At the SevenNet-l3i5 (machine-learned potential) level, GeSi3 (Pmn2_1) (+1.5% biaxial strain parallel to (010)) (remark: without LO-TO splitting) shows a highest phonon wavenumber at q = 0 (without LO–TO splitting) of 431 1/cm. Experimentally, Si0.75Ge0.25 (diamond-type random alloy, Fd-3m) has a highest zone-centre phonon of 502 cm⁻¹ (film, 300 K, Raman scattering).

According to BLYP, Ta5Al2C3 (R-3m) (-2% biaxial strain parallel to (0001)) has a calculated band gap of 0.00 eV.